First-principles data

PBEsol run on Ti₂VC₃ (I4/mmm) finished: room-temperature resistivity = 30 μΩ·cm
r2SCAN run on Ti₂CuAl (P4/mmm) finished: room-temperature resistivity = 34 μΩ·cm
PBEsol run on HfTaTi₂N₄ (I4̄m2) finished: room-temperature resistivity = 24 μΩ·cm
PBEsol run on PdIn (Pm-3m) finished: room-temperature resistivity = 12 μΩ·cm
PBEsol run on D022 titanium trialuminide finished: room-temperature resistivity = 10 μΩ·cm [experiment: TiAl3 (I4/mmm): resistivity = 20 μΩ cm (film, approximate value)]
r2SCAN run on B2 MgAg (Pm-3m) finished: room-temperature resistivity = 4 μΩ·cm [experiment: resistivity = 4.873 μΩ cm]
PBEsol run on NaCl-type hafnium carbide finished: room-temperature resistivity = 13 μΩ·cm [experiment: resistivity = 37 μΩ cm (cubic (A1))]
r2SCAN run on hexagonal vanadium diboride finished: room-temperature resistivity = 8 μΩ·cm [experiment: resistivity = 13 μΩ cm]
PBEsol run on δ′-NbN (P63/mmc), +1% biaxial strain in the (0001) plane finished: room-temperature resistivity = 15 μΩ·cm [experiment: unstrained NbN (fcc, Fm-3m): resistivity = 78 μΩ cm]
r2SCAN run on Mo₃Cu (Pm3̄m) finished: room-temperature resistivity = 11 μΩ·cm
r2SCAN run on HfTaC₂ (P4/mmm), 1/1 superlattice finished: room-temperature resistivity = 18 μΩ·cm
r2SCAN run on Au₂AgIn (P3m1) finished: room-temperature resistivity = 15 μΩ·cm
PBEsol run on Hf₂ZrC₂N (P3̄m1) finished: room-temperature resistivity = 11 μΩ·cm
PBEsol run on TiAgCu₂ (I4̄m2) finished: room-temperature resistivity = 34 μΩ·cm
r2SCAN run on IrAgNiAl₃ (P4mm) finished: room-temperature resistivity = 10 μΩ·cm
PBEsol run on TaMo (Pm3̄m), 1/1 superlattice (remark: doubtful) finished: room-temperature resistivity = 4 μΩ·cm
r2SCAN run on δ-tungsten carbide, at p = 5 GPa finished: room-temperature resistivity = 12 μΩ·cm [experiment: WC (P-6m2) at ambient pressure: resistivity = 19 μΩ cm]
PBEsol run on AlB2-type magnesium diboride (P6/mmm), (112̄0) biaxial strain, ε = -1.6% finished: room-temperature resistivity = 5 μΩ·cm [experiment: unstrained MgB2 (P6/mmm): resistivity = 16 μΩ cm (single crystal, 270 K, approximate)]
r2SCAN run on TaRe₂ (P3̄m1) finished: room-temperature resistivity = 15 μΩ·cm
PBEsol run on NbSiAs (P4/nmm), +2% biaxial strain in the (001) plane finished: room-temperature resistivity = 45 μΩ·cm [experiment: unstrained NbSiAs (P4/nmm): resistivity = 410 μΩ cm (300 K)]
PBEsol run on TaNbMoP3 (P-6) finished: room-temperature resistivity = 18 μΩ·cm
r2SCAN run on B11 TiAg (P4/nmm) finished: room-temperature resistivity = 10 μΩ·cm
PBEsol run on TaMoN₂ (P6̄m2) (remark: doubtful) finished: room-temperature resistivity = 34 μΩ·cm
PBEsol run on hexagonal close-packed zinc finished: room-temperature resistivity = 6 μΩ·cm [experiment: resistivity = 6 μΩ cm (hexagonal, 298 K)]